{"formula": "niobium(V) oxide", "sg": "P2₁/m", "xc": "PBE+D2", "remark": "doubtful: it includes the strain energy of another functional's geometry", "ΔE relative to C2/c [meV atom⁻¹]": 63.97}
{"formula": "WMoTe₄", "case": "two-dimensional crystal", "xc": "PBEsol", "average in-plane Young's modulus of the sheet [N/m]": 91.50}
{"formula": "TiMn2", "sg": "P63/mmc", "xc": "LDA", "D_calc [g/cm^3]": 7.382, "avg. NN distance r_NN [angstrom]": 2.417, "a [angstrom]": 4.627, "c lattice constant [angstrom]": 7.656, "⟨d⟩ from the Ti site to its 16 NNs [angstrom]": 2.751, "experiment": "a = 4.832, c = 7.93 Å (C14)"}
{"formula": "geikielite (magnesium titanate)", "sg": "R3̄", "case": "lattice fixed to that of MgGeO₃", "xc": "PET-MAD-S 1.6 (machine-learned potential)", "compression modulus [GPa]": 217, "experiment": "MgTiO3 (R-3): bulk modulus = 161 GPa (single crystal, high-pressure single-crystal X-ray diffraction)"}
{"formula": "TiMoS2Te2", "sg": "P-6m2", "case": "+1.5% biaxial strain in the (0001) plane, other dimensions held", "xc": "PBE+D3(BJ)", "avg. NN distance r_NN [angstrom]": 2.591, "shortest S nearest-neighbour distance [angstrom]": 2.470, "largest S–ligand distance in the first coordination shell [angstrom]": 2.470}
{"formula": "Hg₂SSe", "sg": "P3m1", "xc": "TPSS", "volume [Å^3/atom]": 28.9}
{"formula": "Sc₂SnHfO₆", "sg": "R3̄", "case": "under an applied pressure of 3 GPa", "xc": "rSCAN", "electron band mass [m0]": 0.97}
{"formula": "PdAs2", "sg": "I4/mmm", "xc": "PBE+D3(BJ)", "average DOS within approximately ±0.2 eV of the Fermi level [states/eV per atom]": 0.410, "average v_F [10⁵ m/s]": 7.920}
{"formula": "TiSn₃S₈", "sg": "R3̄m", "xc": "PBE", "remark": "doubtful: it includes the strain energy of another functional's geometry", "ΔH_f [eV per atom]": -0.54}
{"formula": "maslovite (PtBiTe)", "case": "(001) plane strained biaxially by -0.5%", "xc": "SevenNet-0 (machine-learned potential)", "E_strained − E_unstrained [meV atom⁻¹]": 0.347, "half-trace of the in-plane stress tensor (compression negative) [GPa]": -0.430}
{"formula": "TlGa₂AlP₄", "sg": "Pm", "xc": "PET-OMat-S (machine-learned potential)", "VRH shear modulus G [GPa]": 40.03, "E_Hill [GPa]": 100.5, "Poisson's ratio ν_H in the Hill approximation": 0.256, "longitudinal acoustic velocity (polycrystalline average) [km s⁻¹]": 5.171, "polycrystalline transverse sound velocity [km s⁻¹]": 2.963, "Θ_D (elastic) [K]": 347.0}
{"formula": "Sc₂PbSnO₆", "sg": "P4/mmm", "xc": "LDA", "remark": "doubtful", "average DOS within approximately ±0.2 eV of the Fermi level [states/eV per atom]": 0.711}
{"formula": "LaYAl₂O₆", "sg": "P3̄m1", "xc": "r2SCAN", "electron band mass [m0]": 0.41}
{"formula": "MgTi", "sg": "R3̄m", "xc": "r2SCAN", "remark": "without LO-TO splitting", "highest phonon wavenumber at q = 0 (without LO–TO splitting) [cm-1]": 275}
{"formula": "InGa₂As₃", "sg": "P3m1", "xc": "LDA", "ΔH_f [eV per atom]": -0.26}
{"formula": "RuFe₃Si₄", "sg": "R3", "xc": "PBE", "VRH shear modulus G [GPa]": 125.5, "E_Hill [GPa]": 315.7, "C11 [GPa]": 383.4, "C12 [GPa]": 130.8, "C13 [GPa]": 126.2, "C33 [GPa]": 418.7}
{"formula": "CdZn₅Sb₄", "sg": "P4̄2m", "xc": "PBEsol", "remark": "doubtful", "average DOS within approximately ±0.2 eV of the Fermi level [states/eV per atom]": 0.264}
{"formula": "ruthenium(IV) oxide", "sg": "P4₂/mnm", "xc": "r2SCAN", "D_calc [g/cm^3]": 7.064, "avg. NN distance r_NN [angstrom]": 1.936, "a [angstrom]": 4.483, "c lattice constant [angstrom]": 3.113, "smallest separation between any ruthenium atom and another atom [angstrom]": 1.936, "experiment": "density = 7.05 g/cm³, a = 4.497, c = 3.105 Å (rutile)"}
{"formula": "spinel manganese gallate", "case": "-1.5% axial strain in the [110] direction", "xc": "PBEsol", "volume [Å^3/atom]": 10.7}
{"formula": "Ta₇Mn₆C₈", "sg": "P6/m", "xc": "PBE", "maximum local spin moment [μ_B]": 1.070}
{"formula": "cesium azide", "sg": "P4/mmm", "xc": "LDA", "volume [Å^3/atom]": 20.6}
{"formula": "silver", "xc": "LDA", "D_calc [g/cm^3]": 11.17, "avg. NN distance r_NN [angstrom]": 2.831, "a [angstrom]": 4.003, "smallest separation between any silver atom and another atom [angstrom]": 2.831, "experiment": "density = 10.5 g/cm³ (cubic close-packed), a = 4.08 Å"}
{"formula": "lithium metathioborate", "sg": "R3m", "case": "under an applied pressure of 8 GPa", "xc": "PBE", "a [angstrom]": 3.262, "c lattice constant [angstrom]": 18.02, "D_calc [g/cm^3]": 2.456, "avg. NN distance r_NN [angstrom]": 1.935, "shortest B nearest-neighbour distance [angstrom]": 1.751, "largest B–ligand distance in the first coordination shell [angstrom]": 1.751}
{"formula": "VNbO₄", "sg": "Cmmm", "case": "(001) plane strained biaxially by -1.6%", "xc": "PET-OMat-S (machine-learned potential)", "E_strained − E_unstrained [meV atom⁻¹]": 5.465, "half-trace of the in-plane stress tensor (compression negative) [GPa]": -4.878}